* MnPd$_{4}$CuGa$_{2}$ (No. 123), under an applied pressure of 6 GPa: r2SCAN total magnetic moment per atom 0.0 μB per atom
* YRh2P2 (P4/nmm), +1% uniaxial strain along [001]: PBEsol theoretical bandgap energy 0.0 eV
* La$_{6}$FeCoSn$_{2}$ (No. 107), under uniaxial strain of -2% in the [100] direction: PBEsol near-Fermi-level density of states (DOS, window half-width ≈ 0.2 eV) 0.672 states/eV per atom, strain energy 3.113 meV atom⁻¹, axial stress under uniaxial loading (tensile positive) -1.738 GPa
* RuGe4 (P3121): PBEsol elastic stiffness coefficient c$_{44}$ 57.55 GPa, Hill-averaged Poisson ratio 0.340, isotropic aggregate V$_{P}$ 4.688 km s⁻¹, v$_{t}$ (polycrystal) 2.308 km s⁻¹, Debye temperature Θ$_{D}$ from the average sound velocity 299.5 K
* VNbO$_{5}$ (No. 129), +1.5% uniaxial deformation along [100], cell otherwise fixed: PET-OMAD-S+D3(BJ) (machine-learned potential) strain energy 1.707 meV atom⁻¹, axial stress under uniaxial loading (tensile positive) 2.869 GPa
* Ir5CoAl4 (P4/mmm), -0.5% biaxial strain in the (001) plane: PBEsol total magnetic moment per atom 0.3 μB per atom
* Cd3HgZnS5 (R3m): GW (G0W0@r²SCAN) theoretical smallest valence-to-conduction band gap at the same k-point 1.460 eV
* TlInF6 (R-3): r2SCAN elastic stiffness coefficient c$_{33}$ 68.36 GPa, elastic stiffness coefficient c$_{44}$ 34.66 GPa, Hill-averaged Poisson ratio 0.231, isotropic aggregate V$_{P}$ 2.893 km s⁻¹, v$_{t}$ (polycrystal) 1.712 km s⁻¹, Debye temperature Θ$_{D}$ from the average sound velocity 228.9 K
* chalcopyrite CdSiP$_{2}$, -1.5% isotropic strain within the (001) plane: r2SCAN theoretical smallest valence-to-conduction band gap at the same k-point 1.761 eV; vs observed: unstrained CdSiP2 (I-42d): smallest direct gap 2.65 eV (298 K)
* In3AlGaP2As3 (Pm), -0.8% uniaxial strain along [001]: PBEsol theoretical smallest valence-to-conduction band gap at the same k-point 0.267 eV
* LiFeI$_{4}$ (No. 10), ferromagnetic (010) planes stacked antiferromagnetically: rev-vdW-DF2 maximum local spin moment 3.361 μB, E − E$_{FM}$ (reference started ferromagnetic) -86.16 meV per Fe atom
* GaSbSe$_{3}$ (No. 9): r2SCAN (remark: doubtful: it includes the strain energy of another functional's geometry) ΔE$_{f}$ -0.4 eV atom⁻¹
* Sr$_{2}$Mn$_{2}$OSe$_{2}$F$_{2}$ (No. 139), ferromagnetic (101) planes stacked antiferromagnetically: BEEF-vdW (remark: doubtful: it includes the strain energy of another functional's geometry) total energy relative to the ferromagnetically initialized calculation -322.6 meV per Mn atom
* Fe3Pt (P4/mmm): PET-OMat-S (machine-learned potential) cell volume per atom 13 A^3/atom; vs observed: Fe3Pt (Pm-3m): volume 14.49 Å³/atom (diffraction)
* Sc$_{3}$As$_{2}$Se (No. 164): LDA optical reflectivity at a wavelength of 589 nm 37.67 %, refractive index at 589 nm 3.368, extinction coefficient κ (λ = 589 nm) 1.592, refractive index at 193 nm 1.848, extinction coefficient κ (λ = 193 nm) 1.963
* Fe$_{5}$CoAl$_{2}$ (No. 55): LAK near-Fermi-level density of states (DOS, window half-width ≈ 0.4 eV) 0.429 states/eV per atom, spin polarization around the Fermi energy -32.00 %, maximum local spin moment 2.944 μB
* Fe3InSn2 (P6/mmm): TASK (remark: not the ground state) near-Fermi-level density of states (DOS, window half-width ≈ 0.2 eV) 0.461 states/eV per atom, spin polarization around the Fermi energy -37.98 %, maximum local spin moment 2.576 μB
* Ti$_{3}$NbSiC$_{2}$ (No. 63): PBEsol ΔE$_{f}$ -0.8 eV atom⁻¹
* Ba$_{3}$PbS$_{4}$ (No. 123): WC conduction-band effective mass 0.25 m_e
* Y$_{6}$WO$_{12}$ (No. 148): MGGAC theoretical smallest valence-to-conduction band gap at the same k-point 3.633 eV
* PbAs (No. 12), under uniaxial strain of -3% in the [001] direction: r²SCAN+rVV10 cell volume per atom 30 A^3/atom
* RuCo$_{6}$Ag$_{3}$ (No. 156), under uniaxial strain of +3.6% in the [1$\bar{1}$00] direction: HSE06 (remark: doubtful) cell volume per atom 15 A^3/atom
* Ca$_{3}$NiO$_{4}$ (No. 167): PBEsol+DMFT largest lasting magnetic moment of any d shell in the paramagnetic regime 1.859 μB, max. d-shell μ$_{inst}$ 1.905 μB
* CsVCl3 (P63/mmc), +0.5% biaxial strain in the (0001) plane: PBEsol (remark: doubtful: the run may have ended in a false, metastable or unconverged electronic or spin state) total magnetic moment per atom 0.5 μB per atom